Computed values

formula  space group  system  theory  calculated band gap [eV]  experimental value
tetragonal ZnCa2N2  #139  (100) facet, 5.3 Å film  PBEsol  0.00  bulk ZnCa2N2 (crystalline ZnCa2N2, I4/mmm): band gap 1.6 eV (powder)
Ta5Mo4Co  P4/mmm  (110) surface, 6.8 Å film  HSE06  0.00  -
FePtNi2  I4/mmm  (100) surface, 7.3 Å film  HSE06  0.00  -
orthorhombic GaAu5Sc6  #65  -  HSE06  0.00  -
tetragonal Al4NiCoRu2  #139  (100) facet, 8.3 Å film  PBEsol  0.00  -
SrLa7  Immm  (100) surface, 9.2 Å film  PBEsol  0.00  -
monoclinic Cu2MgSiSSe3  #8  (010) facet, 7.9 Å film  HSE06  2.69  -
orthorhombic VLuO3  #62  (100) facet, 5.5 Å film  PBEsol  0.00  -
Zn3Ni2IrLa3  -  slab cut parallel to the (10-10) plane, about 12 Å thick (on the ordered crystal's own axes)  HSE06  0.00  -
ZrRhAg2  I4/mmm  (100) surface, 7.6 Å film  HSE06  0.00  -
tetragonal Pb2AcNaS4  #139  -  HSE06  1.42  -
orthorhombic CrNb5  #65  -  rVV10  0.00  -
monoclinic Hg3Pb3SeTe2S3  #8  -  HSE06  1.11  -
monoclinic ScYAsTe  #8  -  HSE06  0.00  -
Bi2GaIn6  -  slab cut parallel to the (001) plane, about 8 Å thick (on the ordered crystal's own axes), with Hg for the outermost In  HSE06  0.00  -
CaLaPdCu  Pm  -  HSE06  0.00  -
hexagonal InSc2Se  #194  -  PBEsol  0.00  -
orthorhombic Ag4Pd3  #71  (100) facet, 7.0 Å film  HSEsol  0.00  -
GaCuAu4  -  slab cut parallel to the (010) plane, about 11 Å thick ({001} on the underlying tetragonal axes), with Ag for the outermost Au  r²SCAN  0.00  -
trigonal SnLiRbCl6  #149  (11-20) facet, 6.5 Å film  HSE12  4.85  -
ZrTiPd2  P4/mmm  (110) surface, 8.7 Å film  LDA  0.00  -
PbClI  P4/nmm  -  LDA  2.39  -
Ta5Ru6Pt  Immm  (001) surface, 12.7 Å film  HSE12s  0.00  -
orthorhombic SnKBr3  #63  (100) facet, 8.6 Å film  HSE06  2.89  -